Compound & Space group & Case & Functional & Remark & Result & experimental value \\
\hline
orthorhombic Ba3Ga2N4 (barium gallium nitride) & Pnna & - & r2SCAN meta-GGA & - & magnetic moment 0.00 μB per atom & - \\
rhombohedral Al2 Ca4 Sb2 Se3 & R-3m & - & r2SCANh & - & computed band gap 1.29 eV & - \\
orthorhombic magnesium aluminate & Pnma & - & HSE06 hybrid DFT & - & computed least direct gap 6.62 eV & - \\
trigonal Al5 Bi6 Ir1 O36 W6 & P321 & - & r2SCAN meta-GGA & - & magnetic moment 0.00 μB per atom & - \\
triclinic Au1 Ge7 O48 V16 & P1 & - & r2SCAN+U & - & formation energy -2.16 eV per atom & - \\
spinel magnesium gallate & Fd-3m & - & r2SCAN meta-GGA & - & shear modulus 85 GPa; Young's modulus 222 GPa & - \\
hexagonal ordered In0.5Al0.5S & P63mc & - & r2SCAN+rVV10 & - & shear modulus 20 GPa; Young's modulus 51 GPa & - \\
triclinic LiCa2Cl5 (lithium calcium chloride) & P-1 & - & r2SCAN+rVV10 & - & density 2.14 g/cm³; cohesive energy 4.18 eV/atom & - \\
HgZn3O4 & Pmn21 & - & HSE06 hybrid DFT & - & computed band gap 1.23 eV & - \\
cubic CsMnN2 (cesium manganese nitride) & Fd-3m & - & r2SCAN meta-GGA & the magnetic order is undecided & largest atomic moment 0.50 μB; magnetisation 0.00 T; size of the spin polarisation at Fermi level 0.00 %; lead of parallel spins over the best other order -2 meV per magnetic atom & - \\
tetragonal Ti2Ru2Pt2Al intermetallic & I4/mmm & - & r2SCAN meta-GGA & - & computed band gap 0.00 eV & - \\
Pd2GaSn3 & R-3m & (10-14) surface & r2SCAN meta-GGA & - & work function 4.31 eV & - \\
orthorhombic Cu2PtI3 (copper platinum iodide) & Imm2 & - & r2SCAN meta-GGA & - & bulk modulus 49 GPa & - \\
tetragonal As2 Ba2 Ca8 Cs3 Ge4 & I4/mmm & - & r2SCAN+rVV10 & - & formation energy -0.77 eV per atom & - \\
hexagonal ZrMoN2 (zirconium molybdenum nitride) & P63/mmc & - & r2SCAN meta-GGA & - & bulk modulus 289 GPa & - \\
BeAl2B2 & Cmmm & - & r2SCAN meta-GGA & - & formation energy 0.08 eV per atom & - \\
Sr4Pd & Cmmm & - & r2SCAN+rVV10 & - & bulk modulus 16 GPa & - \\
monoclinic Sr15Fe2Ti8O35 (strontium iron titanium oxide) & C2/c & - & r2SCAN meta-GGA & the magnetic order is undecided & magnetic moment 0.13 μB per atom & - \\
orthorhombic Mg2VO3 (magnesium vanadium oxide) & Immm & - & HSE06 hybrid DFT & - & volume 9.5 Å³ per atom & - \\
NiTi2Mo7S18 & Cm & - & r2SCAN meta-GGA & - & shear modulus 31 GPa; Young's modulus 78 GPa & - \\
Mg12CdZn2TcTe16 & I-42m & - & r2SCAN+rVV10 & - & volume 32.8 Å³ per atom & - \\
Heusler Rh2MnGe & - & - & r2SCAN meta-GGA & - & magnetic moment 1.25 μB per atom & saturation moment per atom = 1.155 μB (saturation magnetisation) \\
tetragonal Ag2BeSnS4 (silver beryllium tin sulfide) & I-4 & S vacancy & the study of a defect in DD-RSH-CAM (with r2SCAN's lattice and size correction) & - & defect's donor level by DD-RSH-CAM, below the conduction-band bottom 1.92 eV; distance of the anion vacancy's deepest level from a band edge, by DD-RSH-CAM 0.71 eV & - \\
rhombohedral ordered SnSe0.5S0.5 & R3m & - & HSE06 hybrid DFT & - & computed band gap 0.26 eV & - \\
6H-perovskite Ba3DyRu2O9 & - & - & HSE06 hybrid DFT & 4f levels left out & computed band gap 1.60 eV & - \\
CdGa2GeAs4 & I-42m & - & r2SCAN meta-GGA & - & density 5.41 g/cm³; energy above competing phases 12 meV/atom; cohesive energy 3.05 eV/atom & - \\
orthorhombic B1 Cr2 O6 V1 & Pnma & - & r2SCAN meta-GGA & - & density 4.66 g/cm³; energy above competing phases 4 meV/atom; cohesive energy 6.03 eV/atom & - \\
monoclinic Fe1 Mn1 Nb2 Ru1 Si1 & P21/m & - & r2SCAN meta-GGA & - & shear modulus 113 GPa; Young's modulus 287 GPa & - \\
tetragonal Ge3 Li1 P3 & P4/m & - & HSE06 hybrid DFT & - & computed least direct gap 2.00 eV & - \\
tetragonal CaThBi2 intermetallic & P4/mmm & - & r2SCAN meta-GGA & - & density 8.34 g/cm³; energy above competing phases 43 meV/atom; cohesive energy 4.08 eV/atom; states at Fermi level 0.19 per eV per atom & - \\
Ba2IrO4 & C2/c & - & r2SCAN meta-GGA & the magnetic order is undecided & largest atomic moment 0.17 μB; magnetisation 0.03 T; size of the spin polarisation at Fermi level 91 %; lead of parallel spins over the best other order 4 meV per magnetic atom & Ba2IrO4 (I4/mmm): ordered moment = 0.34 μB (for Ir, muon spin rotation) \\
cubic sodium arsenide & Fm-3m & - & r2SCAN+rVV10 & - & density 2.73 g/cm³; energy above competing phases 36 meV/atom; cohesive energy 2.12 eV/atom & Na3As (Na3As type, P63/mmc): density = 2.37 g/cm³ (X-ray density) \\